DFT results

With hybrid DFT (HSE06), we obtain for RbKSrCr2O8 (#160) (+1.5% (0001) biaxial strain) a computed smallest valence-to-conduction band gap at the same k-point of 4.631 eV, a strain energy per atom of 1.541 meV atom⁻¹ and an average in-plane stress (tensile positive) of 1.019 GPa.

As measured, BaCuSeF (P4/nmm) has a band gap of 3.0 eV (P4/nmm, 298 K, bulk, undoped). With DD-r2SCANH, we obtain for BaCuSeF (P4/nmm) a computed smallest valence-to-conduction band gap at the same k-point of 2.908 eV.

Calculations on CsK5P2 (#156) with hybrid DFT (HSE06) yield a computed smallest valence-to-conduction band gap at the same k-point of 0.879 eV.

With SG4, we obtain for C12H4N2O2 (P-1) a computed smallest valence-to-conduction band gap at the same k-point of 0.234 eV.

With MS1, we obtain for Mg2Hg2SSe3 (P3m1) (on the lattice of Mg2Cd2SSe3) a computed smallest valence-to-conduction band gap at the same k-point of 0.377 eV.

With evGW0@r2SCAN, we obtain for C2H2Cl4 (P21/c) (at 1.5 GPa) a computed smallest valence-to-conduction band gap at the same k-point of 8.626 eV.

Calculations on Al4NPAs2 (#156) (P = 2 GPa) with hybrid DFT (HSE06) yield a computed smallest valence-to-conduction band gap at the same k-point of 0.605 eV.

Calculations on CsRbPdSi2 (#156) with hybrid DFT (HSE06) yield a computed smallest valence-to-conduction band gap at the same k-point of 0.970 eV and a mh* (harmonic average over directions) of 0.648 mₑ.

With DFT (LDA), we obtain for CaSn2Se3 (#164) a computed smallest valence-to-conduction band gap at the same k-point of 0.259 eV.

Measurements on C10H8 (P21/c) find a band gap of 5.0 eV (lower end of the quoted range of measured gaps). Calculations on C10H8 (P21/c) with SCC-DFTB+LJ (tight binding) yield a computed smallest valence-to-conduction band gap at the same k-point of 3.518 eV.

With r2SCANh, we obtain for Li4OBr2 (#139) a computed smallest valence-to-conduction band gap at the same k-point of 6.402 eV.

With AK13, we obtain for Ga4Se3S (#186) (P = 4.5 GPa) a computed smallest valence-to-conduction band gap at the same k-point of 2.271 eV.

As measured, ScNbO4 (P2/c) has a band gap of 4.8 eV (monoclinic wolframite-type, powder, UV-vis diffuse reflectance). With evGW@r2SCAN, we obtain for wolframite-type ScNbO4 (P2/c) a computed smallest valence-to-conduction band gap at the same k-point of 6.045 eV.

Measurements on Si3N4 (Fd-3m) find a band gap of 5.05 eV. Calculations on beta-Si3N4 with WC yield a computed smallest valence-to-conduction band gap at the same k-point of 4.404 eV.

With DFT (LDA), we obtain for WMo3S7Te (#6) a computed smallest valence-to-conduction band gap at the same k-point of 1.066 eV.

Calculations on Cu2In2Te3S (C2) with hybrid DFT (HSE06) yield a computed smallest valence-to-conduction band gap at the same k-point of 1.023 eV.